| compound | space group | system | experimental value | functional | remark | result |
|---|---|---|---|---|---|---|
| Pb$_{2}$SSe | R$\bar{3}$m | - | - | r²SCAN | - | lattice parameter along the a axis 4.297 angstrom; length of lattice vector c 21.05 angstrom; density ρ 7.778 g cm⁻³; mean nearest-neighbor separation 3.020 angstrom |
| YScAl$_{2}$N$_{4}$ | Pmm2 | -3% uniaxial strain along [100] | - | PBEsol | - | lattice parameter along the a axis 2.967 angstrom; length of lattice vector b 4.579 angstrom; length of lattice vector c 6.166 angstrom; density ρ 4.835 g cm⁻³; mean nearest-neighbor separation 2.067 angstrom; minimum first-shell coordination distance d$_{min}$ of N 1.984 angstrom |
| cubic WO$_{3}$ | - | - | a = 3.772 Å (powder); WO3 (P21/c): density = 7.16 g/cm³ (crystalline, approximate) | PBE | - | lattice parameter along the a axis 3.834 angstrom; density ρ 6.830 g cm⁻³; mean nearest-neighbor separation 1.917 angstrom; minimum first-shell coordination distance d$_{min}$ of W 1.917 angstrom; largest W–ligand distance in the first coordination shell 1.917 angstrom |
| InGaS$_{2}$ | P6$_{3}$mc | +1.5% biaxial strain in the (0001) plane | - | r2SCAN+D3(BJ) | - | lattice parameter along the a axis 3.767 angstrom; length of lattice vector c 15.83 angstrom; density ρ 4.245 g cm⁻³; mean nearest-neighbor separation 2.442 angstrom; minimum first-shell coordination distance d$_{min}$ of S 2.386 angstrom; largest S–ligand distance in the first coordination shell 2.498 angstrom |
| MnCoPd3Pt3 | Pmm2 | - | - | PBE | - | lattice parameter along the a axis 3.894 angstrom; length of lattice vector b 3.894 angstrom; length of lattice vector c 7.819 angstrom; density ρ 14.26 g cm⁻³; mean nearest-neighbor separation 2.738 angstrom; minimum first-shell coordination distance d$_{min}$ of Pd 2.733 angstrom |
| TaV$_{2}$NbSi$_{4}$ | Pmmm | - | - | PBEsol | - | lattice parameter along the a axis 3.380 angstrom; length of lattice vector b 4.407 angstrom; length of lattice vector c 7.564 angstrom; density ρ 7.194 g cm⁻³; mean nearest-neighbor separation 2.535 angstrom; minimum first-shell coordination distance d$_{min}$ of Si 2.533 angstrom |
| W$_{2}$SnMoSe$_{4}$Te$_{4}$ | Cm | +1% biaxial strain in the (100) plane | - | rev-vdW-DF2 | - | lattice parameter along the a axis 28.16 angstrom; length of lattice vector b 3.515 angstrom; length of lattice vector c 6.139 angstrom; density ρ 7.793 g cm⁻³; mean nearest-neighbor separation 2.659 angstrom; minimum first-shell coordination distance d$_{min}$ of Mo 2.585 angstrom |
| CuAlF4 | Cmmm | - | - | PBE+D3(BJ) | - | lattice parameter along the a axis 6.858 angstrom; length of lattice vector b 7.477 angstrom; length of lattice vector c 2.866 angstrom; density ρ 3.763 g cm⁻³; mean nearest-neighbor separation 1.883 angstrom |
| Ir$_{9}$Co$_{2}$Zn$_{6}$B$_{5}$ | Pmm2 | - | - | PBE | - | lattice parameter along the a axis 2.867 angstrom; length of lattice vector b 11.25 angstrom; length of lattice vector c 8.452 angstrom |
| ZnTiO$_{3}$ | Pna2$_{1}$ | +1.5% biaxial strain in the (001) plane | - | PBE | doubtful | lattice parameter along the a axis 5.427 angstrom; minimum first-shell coordination distance d$_{min}$ of Zn 1.992 angstrom; largest Zn–ligand distance in the first coordination shell 2.133 angstrom |
| B-Nb2O5 | C2/c | +1% uniaxial strain along [010] | Nb2O5 (C2/c): a = 12.73 Å (crystal structure determination, on the paper's own axes); unstrained Nb2O5 (B, C2/c): density = 5.29 g/cm³ (X-ray) | PBE | - | lattice parameter along the a axis 12.85 angstrom; length of lattice vector b 4.991 angstrom; length of lattice vector c 5.617 angstrom; density ρ 5.044 g cm⁻³; mean nearest-neighbor separation 1.865 angstrom; minimum first-shell coordination distance d$_{min}$ of Nb 1.805 angstrom |
| Si$_{8}$C$_{3}$Ge$_{5}$ | Cm | +1.2% biaxial strain in the (001) plane | - | PBEsol | - | lattice parameter along the a axis 24.14 angstrom; length of lattice vector b 3.557 angstrom; length of lattice vector c 6.248 angstrom; density ρ 3.879 g cm⁻³; mean nearest-neighbor separation 2.128 angstrom; minimum first-shell coordination distance d$_{min}$ of C 1.908 angstrom |